Q: What does r2SCAN+rVV10 give for Mg5GeSb2 (R-3m)?
A: The effective mass of electrons is 0.20 mₑ.

Task: estimate the r2SCAN+rVV10, from the Fermi surface result for NbPS (Immm).
Answer: average Drude plasma frequency 2.67 eV

Q: What does r2SCAN give for Mn2AuZn (Fm-3m)?
A: The net spin moment is 0.0 μ_B/atom.

Q: What does r2SCAN give for CsCl-type LaTl?
A: The D_calc is 9.06 g/cm³, the ΔE vs. competing phases is -22 meV per atom, the cohesive energy of the solid is 3.54 eV/atom and the total DOS at the Fermi energy is 0.72 per eV per atom.

Task: estimate the r2SCAN+rVV10 result for Ga3Si2HSe3 (P-3m1).
Answer: D_calc 4.18 g/cm³ and cohesive energy of the solid 3.68 eV/atom

Q: What does r2SCAN give for Ba3Ti3O6(BO3)2 (P31m)?
A: The shear modulus is 48 GPa and the modulus of elasticity is 128 GPa.

Q: What does r2SCAN give for SrCd2Ga2 (I4/mmm)?
A: The D_calc is 6.42 g/cm³, the ΔE vs. competing phases is -17 meV per atom, the cohesive energy of the solid is 2.33 eV/atom and the total DOS at the Fermi energy is 0.32 per eV per atom.

Task: estimate the r2SCAN+rVV10 result for Ti(SCN)2Cl2 (P-1).
Answer: net spin moment 0.0 μ_B/atom

Experiment gives LaNi2P2 (I4/mmm) a volume of 15.47 Å³/atom (diffraction).
Task: estimate the r2SCAN result for LaNi2P2 (I4/mmm) (no spin).
Answer: average volume per atom 16 Å3/atom

Task: estimate the r2SCAN result for Ca2HfNF5 (Imm2).
Answer: dω/dP of the highest-frequency Γ-point mode 5.31 cm⁻¹ per GPa, −∂ln ω/∂ln V of the highest-frequency phonon at Γ 0.87, pressure coefficient of the highest-frequency Raman-active mode 5.31 cm⁻¹ per GPa, smallest zone-centre mode Grüneisen parameter γ_i (ω > 50 cm⁻¹) 0.48, hydrostatic bulk modulus 100 GPa and highest Γ-point phonon frequency without LO–TO splitting 611 cm-1

As measured, BiSCl (Pnma) has a band gap of 1.89 eV (experimental value quoted from Springer Materials).
Task: estimate the HSE06 result for demicheleite-(Cl) (BiSCl).
Answer: theoretical min. direct gap 2.68 eV

Q: What does r2SCAN, of the electrons alone, at long wavelengths give for RuOsGe3 (Pbcn)?
A: The n is 4.648 and the optical anisotropy Δn is 0.214.

Q: What does r2SCAN+rVV10 give for CuFe2GaTe4 (I-42m)?
A: The net spin moment is 0.0 μ_B/atom.

Task: estimate the r2SCAN result for LiSr2PdH6 (P4/mmm).
Answer: average volume per atom 11 Å3/atom

Q: What does r2SCAN with independent particles and HSE06's gap, at 589 nm give for CsMoAsO6 (Pnma)?
A: The Δn at 589 nm (for hν < direct E_g) is 0.118 and the sub-direct-gap refractive index n(589 nm) is 2.30.

Q: What does r2SCAN+rVV10 give for NaHg2InO4 (C2/m)?
A: The theoretical Kane energy E_P of the lowest direct interband transition is 0.00 eV.